DFT results

formula	symmetry	case	experimental value	theory	remark	result
ordered PbGeSe0.5S0.5Te	Pm, monoclinic	-	-	BLYP	doubtful: the cells may differ in a second way, such as a distortion that only some of them made, so their differences needn't come from the stated change	calculated lowest direct bandgap 1.430 eV
YCuSeTe	R-3m, rhombohedral	-	-	HSE06 hybrid DFT	-	calculated lowest direct bandgap 2.475 eV
4H-tin disulfide	-	-	SnS2 (CdI2 type (C6), P-3m1): smallest direct gap 2.88 eV (direct transition, optical absorption)	HSEsol	-	calculated lowest direct bandgap 2.297 eV
SrGeNb2O8	C2/m	-	-	HSE06 hybrid DFT	-	calculated lowest direct bandgap 5.788 eV
Li2LaGaO4	I-42m	-	-	GAM	-	calculated lowest direct bandgap 3.422 eV
Ga3P2As	Imm2, orthorhombic	lattice parameters set to Al3P2As values	-	HSE06 hybrid DFT	-	calculated lowest direct bandgap 2.254 eV
Mg4S2SeTe	R3m	-	-	SCAN	-	calculated lowest direct bandgap 1.937 eV
KRhSe2	P-3m1, trigonal	-	-	HSE06 hybrid DFT	-	calculated lowest direct bandgap 2.122 eV
ordered Mg0.25Zn0.75S0.75Se0.25	Amm2, orthorhombic	-3% (001) biaxial strain, out-of-plane dimension fixed	-	PBEsol0	-	calculated lowest direct bandgap 3.913 eV
ordered ZnS0.5Se0.25Te0.25	Pm, monoclinic	uniaxial strain ε = +0.8% along [100]	-	HSE06 hybrid DFT	-	calculated lowest direct bandgap 1.926 eV
PtS2Cl2	C2/m, monoclinic	uniaxial strain ε = +0.8% along [010]	-	HSE06+D3	-	calculated lowest direct bandgap 1.355 eV; total energy per atom referenced to zero strain 0.426 meV atom⁻¹; stress along the uniaxial loading direction (positive for tension) 0.887 GPa
GeMg4SeTe4	I4/mmm, tetragonal	external pressure of 4 GPa	-	HSE06 hybrid DFT	-	calculated lowest direct bandgap 1.205 eV
SrAl2P2	P63/mmc, hexagonal	-	-	DFT-LDA	doubtful: the gap is so narrow that the bands may be crossed or inverted	calculated lowest direct bandgap 1.202 eV
KAgTiF6	P312	on the lattice of KAgZrF6	-	HSE06 hybrid DFT	-	calculated lowest direct bandgap 4.832 eV
Ga3NP2	Imm2, orthorhombic	+0.8% (001) biaxial strain	-	HSE06 hybrid DFT	-	calculated lowest direct bandgap 1.225 eV
ordered Mg0.5Cd0.25Zn0.25Se	P-4m2, tetragonal	+1% (110) biaxial strain	-	r2SCANh	-	calculated lowest direct bandgap 2.700 eV
SbSeCl	C2/m, monoclinic	+1% (100) biaxial strain	-	HISS+SOC	-	calculated lowest direct bandgap 2.149 eV
ordered Sc0.2In0.6Al0.2N	R3m, rhombohedral	uniaxial strain ε = +2% along [1-100]	-	BLYP	-	calculated lowest direct bandgap 0.681 eV
CaAlPO	P63mc, hexagonal	-	-	AM05	-	calculated lowest direct bandgap 2.989 eV
K3GeSe3	C2/m, monoclinic	-2.4% (010) biaxial strain	-	GW (G0W0@r2SCAN)	-	calculated lowest direct bandgap 3.765 eV
HfTiSnO6	P312	-	-	mTASK	-	calculated lowest direct bandgap 3.758 eV
rutile germanium dioxide	P42/mnm, tetragonal	uniaxial strain ε = -2% along [001]	unstrained GeO2 (rutile, P42/mnm): band gap 4.6 eV	QSGW	-	calculated lowest direct bandgap 5.551 eV
Zr2Sn2PtS10	P-3m1, trigonal	external pressure of 1.5 GPa	-	RS-DDH	-	calculated lowest direct bandgap 1.819 eV
ordered Mg0.5Zn0.5O	P-4m2, tetragonal	uniaxial strain ε = +2% along [001]	Mg0.5Zn0.5O (alloy, P63mc): band gap 4.5 eV (film)	B3LYP	-	calculated lowest direct bandgap 4.066 eV
orthorhombic indium vanadate	-	+1.5% (100) biaxial strain, out-of-plane dimension fixed	-	TASK	-	calculated lowest direct bandgap 4.035 eV
Ga2STe2	Imm2	at 2 GPa	-	r2SCAN+D4	-	calculated lowest direct bandgap 1.843 eV
LuScN2	C2/m, monoclinic	-	-	HISS	-	calculated lowest direct bandgap 1.928 eV
CaAg2S2	I41/amd, tetragonal	-	-	vdW-DF	-	calculated lowest direct bandgap 1.783 eV
CdBe2S2Se	Imm2, orthorhombic	uniaxial strain ε = +1.6% along [100]	-	DFT (PBEsol)	-	calculated lowest direct bandgap 1.813 eV
Sr2SSe	P4/mmm	-	-	SCAN0	-	calculated lowest direct bandgap 4.205 eV
ordered In0.25Ga0.25Al0.5N	I-42m, tetragonal	+1.2% (001) biaxial strain	-	GW (G0W0@r2SCAN)	-	calculated lowest direct bandgap 3.268 eV
Al5PBi2Sb2	R3m, rhombohedral	+0.8% (0001) biaxial strain	-	HSE06 hybrid DFT	-	calculated lowest direct bandgap 0.386 eV